First-principles data

Formula  Symmetry  Case  Functional  Remark  Result  observed
cubic NaAg₃ZrSe₄  P-43m, #215  -  TASK  -  computed direct gap Eg,dir 2.961 eV  -
rhombohedral LaPd₂Sb  R-3m, #166  -  DFT-HSE06  -  lowest Γ-point phonon frequency excluding acoustic modes (imaginary reported as negative) 32.33 cm^-1  -
Ta2WMo  F-43m  -  EAM (force field)  -  bulk modulus K 236 GPa  -
argutite (GeO₂)  -  strained +3.6% in shear between [001] and [100]  AM05  -  E_strained − E_unstrained 5.204 meV per atom; shear stress σs 4.707 GPa  -
trigonal SnGe  P-3m1, #164  at 2 GPa  DFT-PBEsol  -  volume per atom 27.6 Å3/atom  -
tetragonal Li₂AgAsS₄  I-42m, #121  -  DFT-r2SCAN  -  formation energy per atom -0.71 eV/atom  -
TiNbWN3  P-6  -  MACE-MPA-0 (machine-learned potential)  without LO-TO splitting  highest phonon wavenumber at q = 0 (without LO–TO splitting) 527 cm^-1  -
rhombohedral CdSnAsSb  R3m, #160  -  DFT-HSE06  -  density of electronic states g(E) within roughly 0.2 eV on either side of the Fermi level 0.016 states/eV per atom; Voigt–Reuss–Hill shear modulus 20.68 GPa; modulus of elasticity (Hill average) 53.61 GPa; C11 86.54 GPa; C12 36.23 GPa; C13 20.04 GPa  -
orthorhombic Ti₂Pb  Cmcm, #63  -  DFT-PBEsol  -  Debye temperature from elastic wave velocities 287.8 K  -
orthorhombic Ca₂Pt₅AuAl₄  Cmmm, #65  -  DFT-r2SCAN  without LO-TO splitting  highest phonon wavenumber at q = 0 (without LO–TO splitting) 424 cm^-1  -
stannite Cu₂ZnGeTe₄  -  -  DFT-PBEsol  without LO-TO splitting  highest phonon wavenumber at q = 0 (without LO–TO splitting) 221 cm^-1  -
monoclinic Ba₂CaAl₂As₄  C2/m, #12  -  DFT-HSE06  -  computed direct gap Eg,dir 0.928 eV  -
1T-TaTe₂  P-3m1, #164  -  DFT (LDA)  -  volume per atom 25.3 Å3/atom  TaTe2 (C2/m): volume 26.32 Å³/atom (diffraction)
rhombohedral Ag₂Cu₃Al₃  R32, #155  -  DFT-r2SCAN  -  volume per atom 14.3 Å3/atom  -
orthorhombic Mn₂Co₃Tl  Cmmm, #65  in the unit cell of Mn₂Co₃Al  DFT-PBEsol  -  lowest Γ-point phonon frequency excluding acoustic modes (imaginary reported as negative) 91.54 cm^-1  -
SrAgPdSi2  I-4m2  -  DFT-r2SCAN  -  formation energy per atom -0.51 eV/atom  -